Computed values

Q: What does optB88-vdW give for InSnO4 (I-4m2)?
A: The density of electronic states g(E) within roughly 0.2 eV on either side of the Fermi level is 1.267 states/eV per atom.

Task: estimate the GGA-PBEsol result for Nb3B2 (P4/mbm) (+2.4% equibiaxial strain in (001), other strain components zero).
Answer: density of electronic states g(E) within roughly 0.2 eV on either side of the Fermi level 0.277 states/eV per atom, strain energy per atom 25.31 meV/atom and average in-plane stress (tensile positive) 13.73 GPa

Task: estimate the r²SCAN result for SnMn3 (P63/mmc) (shear strain of +1.2% between the [0001] and [1-100] directions).
Answer: density of electronic states g(E) within roughly 0.2 eV on either side of the Fermi level 0.793 states/eV per atom, near-E_F spin polarization -53.64 % and largest local magnetic moment (spin contribution) 3.828 Bohr magnetons
Measurements on unstrained SnMn3 (P63/mmc) find an ordered moment of 3 μB (for Mn, by neutron diffraction).

Q: What does r²SCAN give for AuCoRu6 (Pm-3) (constrained to the Ru6CoCu lattice)?
A: The density of electronic states g(E) within roughly 0.2 eV on either side of the Fermi level is 1.150 states/eV per atom, the near-E_F spin polarization is 8.85 % and the largest local magnetic moment (spin contribution) is 1.798 Bohr magnetons.

Q: What does rSCAN give for Ni5MgBaP2 (P4/mmm)?
A: The density of electronic states g(E) within roughly 0.2 eV on either side of the Fermi level is 0.623 states/eV per atom.

Task: estimate the vdW-DF-C09 result for PdIrLaSb2 (P4/nmm) (-3% strain applied along the [001] axis).
Answer: density of electronic states g(E) within roughly 0.2 eV on either side of the Fermi level 0.436 states/eV per atom

Task: estimate the GAM result for InSn3 (I-42d) (remark: doubtful: the k-mesh, or the interpolation on it, may be too coarse).
Answer: density of electronic states g(E) within roughly 0.2 eV on either side of the Fermi level 0.496 states/eV per atom

Task: estimate the LDA result for SnAu2Mn (Fm-3m) (+1.5% strain applied along the [111] axis).
Answer: density of electronic states g(E) within roughly 0.2 eV on either side of the Fermi level 0.349 states/eV per atom, average Fermi velocity 6.998 10⁵ m/s, near-E_F spin polarization -31.93 %, largest local magnetic moment (spin contribution) 3.669 Bohr magnetons, MCA energy (positive for easy-axis anisotropy) 0.034 meV/atom and uniaxial magnetocrystalline anisotropy constant K_u (positive for easy axis) 0.315 MJ/m³

Task: estimate the LDA result for Sc5SiSeS3 (Cm) (under biaxial strain of -3.6% in the (010) plane).
Answer: density of electronic states g(E) within roughly 0.2 eV on either side of the Fermi level 0.408 states/eV per atom

Q: What does r²SCAN give for Al3CuIr3 (R3m) (-3.6% equibiaxial strain in (10-10), other strain components zero)?
A: The density of electronic states g(E) within roughly 0.2 eV on either side of the Fermi level is 0.534 states/eV per atom, the strain energy per atom is 63.18 meV/atom and the average in-plane stress (tensile positive) is -21.92 GPa.

Task: estimate the SCAN result for Nb3Si2 (P4/mbm) (at 5 GPa) (remark: doubtful: the average over energy may be far from the value at the Fermi level itself, and can even change the other way).
Answer: density of electronic states g(E) within roughly 0.2 eV on either side of the Fermi level 0.617 states/eV per atom

Task: estimate the LDA result for orthorhombic CuSrO2.
Answer: density of electronic states g(E) within roughly 0.2 eV on either side of the Fermi level 0.171 states/eV per atom

Task: estimate the HSE06 result for Ga2PbPt2 (P63/mmc).
Answer: density of electronic states g(E) within roughly 0.2 eV on either side of the Fermi level 0.281 states/eV per atom

Q: What does HISS give for CuPt4CoRu2 (P4/mmm)?
A: The density of electronic states g(E) within roughly 0.2 eV on either side of the Fermi level is 0.369 states/eV per atom, the near-E_F spin polarization is -30.22 % and the largest local magnetic moment (spin contribution) is 2.753 Bohr magnetons.

Task: estimate the HSE06 result for AlZn7Ba2 (P-4m2).
Answer: density of electronic states g(E) within roughly 0.2 eV on either side of the Fermi level 0.516 states/eV per atom

Task: estimate the LAK result for Co2VSi2 (I4/mmm) (on the lattice of Co2ZrSi2).
Answer: density of electronic states g(E) within roughly 0.2 eV on either side of the Fermi level 0.426 states/eV per atom, near-E_F spin polarization -47.69 % and largest local magnetic moment (spin contribution) 1.829 Bohr magnetons